Computed values

crystal & symmetry & case & expt. & functional & result \\
\hline
scheelite-type NaO4I & - & +3% (001) biaxial strain & unstrained NaO4I (H0_4, tetragonal, I41/a): density 4.174 g/cm³; unstrained NaO4I (scheelite type, I41/a): a = 5.32, c = 11.93 Å & GGA-PBE & lattice constant a 5.596 Å; unit-cell edge length c 11.89 Å; density ρ 3.816 g/cc; average distance from each atom to its closest neighbor 1.938 Å; shortest Na–X distance (X in the first shell) 2.613 Å; longest Na bond length in the first coordination shell 2.705 Å \\
rhombohedral NbTaTi2N4 & R3m & -0.8% (0001) biaxial strain & - & r2SCAN meta-GGA & lattice constant a 3.018 Å; unit-cell edge length c 30.60 Å; density ρ 8.783 g/cc; average distance from each atom to its closest neighbor 2.138 Å; shortest Ta–X distance (X in the first shell) 2.174 Å; longest Ta bond length in the first coordination shell 2.183 Å \\
monoclinic Sc2La3N5 & C2/m & P = 6 GPa & - & GGA-PBEsol & lattice constant a 11.66 Å; cell parameter along the b axis 3.416 Å; unit-cell edge length c 8.488 Å; density ρ 6.526 g/cc; average distance from each atom to its closest neighbor 2.321 Å \\
orthorhombic Zn3MgF8 & Immm & - & - & r2SCAN meta-GGA & lattice constant a 6.224 Å; cell parameter along the b axis 6.621 Å; unit-cell edge length c 6.628 Å; density ρ 4.529 g/cc; average distance from each atom to its closest neighbor 1.997 Å \\
monoclinic Ni2Co2Fe3 & Cm & - & - & GGA-PBEsol & lattice constant a 8.393 Å; cell parameter along the b axis 3.955 Å; unit-cell edge length c 4.608 Å; density ρ 8.793 g/cc; average distance from each atom to its closest neighbor 2.374 Å; conventional unit-cell parameter β 95.98 deg \\
monoclinic GeCSi2O8 & C2 & - & - & GGA-PBE & lattice constant a 6.658 Å; cell parameter along the b axis 6.618 Å; unit-cell edge length c 6.741 Å; density ρ 3.005 g/cc; average distance from each atom to its closest neighbor 1.545 Å; conventional unit-cell parameter β 90.24 deg \\
Si2GeSn & R3m & - & - & GGA-PBEsol & lattice constant a 4.081 Å; unit-cell edge length c 20.03 Å; density ρ 4.266 g/cc; average distance from each atom to its closest neighbor 2.452 Å \\
cubic PbLa3N & Pm-3m & P = 1 GPa & - & GGA-PBE & lattice constant a 5.117 Å; density ρ 7.905 g/cc; average distance from each atom to its closest neighbor 2.771 Å; ⟨d⟩ from the Pb site to its 12 NNs 3.618 Å \\
tetragonal BiGd2O2 & I4/mmm & - & a = 3.918 Å (powder) & GGA-PBEsol & lattice constant a 3.873 Å; unit-cell edge length c 13.48 Å; density ρ 9.122 g/cc; average distance from each atom to its closest neighbor 2.503 Å \\
MgZn4S4Se & R3m & -0.75% uniaxial strain along [1-100] & - & DFT-LDA & lattice constant a 3.806 Å; unit-cell edge length c 47.16 Å; density ρ 4.130 g/cc; average distance from each atom to its closest neighbor 2.318 Å; shortest Zn–X distance (X in the first shell) 2.294 Å; longest Zn bond length in the first coordination shell 2.410 Å \\
rhombohedral Nb3Ta4C7 & R-3m & - & - & GGA-PBE & lattice constant a 3.168 Å; unit-cell edge length c 54.31 Å; density ρ 11.47 g/cc; average distance from each atom to its closest neighbor 2.233 Å; shortest Nb–X distance (X in the first shell) 2.239 Å; longest Nb bond length in the first coordination shell 2.252 Å \\
H2YGaO4 & Pm & -2% biaxial strain in the (001) plane & - & GGA-PBE & lattice constant a 4.590 Å; cell parameter along the b axis 3.219 Å; unit-cell edge length c 5.277 Å; density ρ 4.785 g/cc; average distance from each atom to its closest neighbor 1.429 Å; shortest H–X distance (X in the first shell) 1.021 Å \\
hexagonal Ni7Tb3B2 & P6_3/mmc & - & a = 5.097 Å (298 K) & GGA-PBE & lattice constant a 5.082 Å; unit-cell edge length c 14.29 Å \\
trigonal GeSi3C3Sn & P3m1 & - & - & GGA-PBE & lattice constant a 3.403 Å; unit-cell edge length c 11.40 Å; density ρ 4.526 g/cc; average distance from each atom to its closest neighbor 1.968 Å; shortest Sn–X distance (X in the first shell) 2.133 Å; longest Sn bond length in the first coordination shell 2.133 Å \\
tetragonal Sc2CaSi2 & P4mm & - & - & GGA-PBE & lattice constant a 4.808 Å; unit-cell edge length c 6.461 Å; density ρ 2.069 g/cc; average distance from each atom to its closest neighbor 2.699 Å \\
monoclinic MoWS4 & Pm & +2.4% (001) biaxial strain & - & PBE+D3(BJ) & lattice constant a 5.822 Å; cell parameter along the b axis 3.262 Å; unit-cell edge length c 11.43 Å; density ρ 6.271 g/cc; average distance from each atom to its closest neighbor 2.415 Å; shortest W–X distance (X in the first shell) 2.391 Å \\
orthorhombic InSc6YN8 & Pmm2 & -0.75% (001) biaxial strain & - & GGA-PBE & lattice constant a 3.225 Å; cell parameter along the b axis 4.573 Å; unit-cell edge length c 13.03 Å; density ρ 5.061 g/cc; average distance from each atom to its closest neighbor 2.249 Å; shortest Sc–X distance (X in the first shell) 2.214 Å \\
spinel copper(II) gallate & Fd-3m & - & a = 8.304 Å (spinel), density 6.17 g/cm³ (spinel, X-ray density) & GGA-PBEsol & lattice constant a 8.327 Å; density ρ 6.142 g/cc; average distance from each atom to its closest neighbor 1.972 Å \\
trigonal SiC (silicon carbide) & P3m1 & +0.75% (0001) biaxial strain & unstrained SiC (alpha, wurtzite, P63mc): density 3.21 g/cm³ (300 K) & GGA-PBE & lattice constant a 3.118 Å; unit-cell edge length c 12.64 Å; density ρ 3.129 g/cc; average distance from each atom to its closest neighbor 1.902 Å; shortest Si–X distance (X in the first shell) 1.900 Å; longest Si bond length in the first coordination shell 1.907 Å \\
orthorhombic MoNbO5 & Amm2 & P = 8 GPa & - & GGA-PBE & lattice constant a 3.780 Å; cell parameter along the b axis 3.819 Å; unit-cell edge length c 12.80 Å; density ρ 4.831 g/cc; average distance from each atom to its closest neighbor 1.888 Å; shortest O–X distance (X in the first shell) 1.811 Å \\
ScZnInO4 & R3m & - & - & GGA-PBE & lattice constant a 3.437 Å; unit-cell edge length c 26.86 Å; density ρ 5.241 g/cc; average distance from each atom to its closest neighbor 2.055 Å; shortest Zn–X distance (X in the first shell) 1.997 Å; longest Zn bond length in the first coordination shell 2.064 Å \\
trigonal Al3In3As2Sb4 & P3m1 & - & - & r2SCAN meta-GGA & lattice constant a 4.399 Å; unit-cell edge length c 21.50 Å; density ρ 4.896 g/cc; average distance from each atom to its closest neighbor 2.620 Å \\
hexagonal Al2BN3 & P6_3mc & P = 8 GPa & - & r2SCAN meta-GGA & lattice constant a 2.916 Å; unit-cell edge length c 14.17 Å; density ρ 3.399 g/cc; average distance from each atom to its closest neighbor 1.703 Å; shortest N–X distance (X in the first shell) 1.507 Å; longest N bond length in the first coordination shell 1.871 Å \\
tetragonal SnZnO2 & P4mm & P = 6 GPa & - & rev-vdW-DF2 & lattice constant a 3.835 Å; unit-cell edge length c 3.933 Å; density ρ 6.203 g/cc; average distance from each atom to its closest neighbor 2.058 Å; shortest Sn–X distance (X in the first shell) 2.217 Å; longest Sn bond length in the first coordination shell 2.217 Å \\